formula; symmetry; case; method; remark; calculated electronic band gap [eV]; expt.
SnPt2S3Se3; Cm; sheet, 1 layer; PBE+D3(BJ); -; 1.05; -
PbGeO3; C2/m; -; LDA; -; 1.05; PbGeO3 (phase not stated): optical gap = 3.94 eV (powder, nanostructure, flower-like microstructures of nanorods 100-300 nm wide, optical absorption edge)
InAl2N2As; P3m1; -; GGA-PBE; -; 0.00; -
Cs2PdI6; I4/mmm; -; HSE06@PBE; -; 1.24; -
WSnS3Se; -; freestanding sheet; GGA-PBE; -; 0.00; -
CaPbF4(010) slab; P2_1/m; 3.8 Å thick film; GGA-PBEsol; -; 5.13; -
TaWGe2Si2(100) slab; C2/m; 12.3 Å thick film; GGA-PBE; -; 0.00; -
B1 LiCl(110) slab; -; 7.2 Å thick film; HSE06+D3(BJ); -; 6.39; bulk LiCl (NaCl structure, Fm-3m): band gap = 9.4 eV
wurtzite CdSe(10-10) slab; P6_3mc; 3.7 Å thick film; HSE06@PBE; -; 2.54; bulk CdSe (wurtzite, P63mc): band gap = 1.73 eV
MnSe2; Pa-3; (001) surface, 5.8 Å film; GGA-PBEsol; not the ground state; 0.00; -
ordered Hf0.5Zr0.5Se2; P2/c; freestanding sheet, 1 layer thick; HSE06@PBE; -; 1.39; -
BiSc2N3; Immm; (010) surface, 4.8 Å film; HSE; -; 2.73; -
ordered Ge0.5Si0.5O2(100) slab; P-42_1m; 8.6 Å thick film; PBE0@PBE; -; 5.65; -
β-tin-type InSb(100) slab; -; 11.9 Å thick film; revPBE; -; 0.00; bulk InSb (sphalerite, F-43m): band gap = 0.17 eV (300 K, direct)
columbite TiO2(100) slab; -; 9.1 Å thick film; revPBE; -; 2.48; TiO2 (Pbcn): band gap = 3.18 eV (powder, nanostructure, valence-loss EELS and UV-VIS diffuse reflectance)
PbSnSTe(11-20) slab; R3m; 4.4 Å thick film; PW91; -; 1.27; -
NaCl-type TlBr(110) slab; -; 13.9 Å thick film; PW91; -; 2.42; bulk TlBr (cubic, Pm-3m): band gap = 2.68 eV (298 K)
wurtzite InN(11-20) slab; -; 3.6 Å thick film; HSEsol; -; 1.96; bulk InN (P63mc): band gap = 0.7 eV (photoluminescence)
vacancy-ordered double perovskite Rb2TeCl6; Fm-3m; -; HSE06@PBE; -; 3.33; optical gap = 2.38 eV (300 K, diffuse reflectance)
BeCl2; P-3m1; freestanding sheet, number of layers: 2; r²SCAN+D3(BJ); -; 6.55; -
Mg2PBr; R3m; -; PBE0@PBE; -; 1.85; -
HfRhSi; P-62m; -; SCAN; -; 0.00; -
SnSi2Ge3; I-4m2; -; PBE0@PBE; -; 1.38; -
ZnIn2S4; P63mc; sheet, 2 layers; PBEsol0; -; 0.00; ZnIn2S4 (hexagonal layered, P63mc): band gap = 2.88 eV (few layers, 20 layers, optical absorption)